DFT results

Q: What does PBEsol give for L12 FeNi3 (Pm-3m)?
A: The net magnetic moment is 1.18 μB per atom.
In the lab, it shows a saturation moment per atom of 1.2 μB (Cu3Au type, 0 K, ordered state).

Q: What does PW91 give for the (010) surface of In2GaAlSb4 (Cm) (9.1 Å film) (remark: doubtful: it includes the strain energy of another functional's geometry)?
A: The surface energy is 0.43 J/m².

Task: estimate the PBE result for orthorhombic MoWTa (Fmm2, No. 42).
Answer: density of states within about 0.2 eV of the Fermi level 0.480 states/eV per atom

Q: What does PBE give for the (100) surface of Ti4CN (Cmmm) (7.1 Å film)?
A: The mean distance to the nearest neighbour is 2.066 Å, the distance between the film's outermost nuclei is 6.024 Å and the shortest distance between two atoms is 2.017 Å.

Q: What does EAM (force field) give for the cubic Fe (001) surface (Fm-3m, No. 225) (10.3 Å film)?
A: The surface energy is 1.49 J/m².
Experiment gives Fe (phase not stated) a mean surface energy of 1.95 J/m² (crystal-vapour).

Q: What does r²SCAN give for Cd2SnSSe2 (P3m1) (remark: doubtful)?
A: The density of states within about 0.4 eV of the Fermi level is 0.055 states/eV per atom.

Task: estimate the LDA result for a (001) slab of CaCl2 (about 10 Å thick).
Answer: theoretical smallest direct gap 4.914 eV

Q: What does HSE06@PBE give for the ZnTe (110) surface (8.7 Å film)?
A: The theoretical smallest direct gap is 2.503 eV.
In the lab, bulk ZnTe (F-43m) shows a band gap of 2.39 eV (2 K).

Q: What does MACE-MPA-0 (machine-learned potential) give for the monoclinic NbYO4 (001) surface (P2/c, No. 13) (10.5 Å film)?
A: The surface energy is 0.84 J/m².

Task: estimate the PET-OMat-S (machine-learned potential) result for the orthorhombic Ga2AsCl (010) surface (Pmn2_1, No. 31) (8.4 Å film) (remark: doubtful: the cell's symmetry or starting geometry may have kept it from a lower structure).
Answer: surface energy 0.34 J/m²

Q: What does LDA give for the MnP-type PtSi (001) surface (12.0 Å film)?
A: The density of states within about 0.2 eV of the Fermi level is 0.306 states/eV per atom.

Q: What does PBEsol give for the hexagonal CoRh (11-20) surface (P-6m2, No. 187) (5.2 Å film)?
A: The mean distance to the nearest neighbour is 2.434 Å, the distance between the film's outermost nuclei is 3.928 Å and the shortest distance between two atoms is 2.386 Å.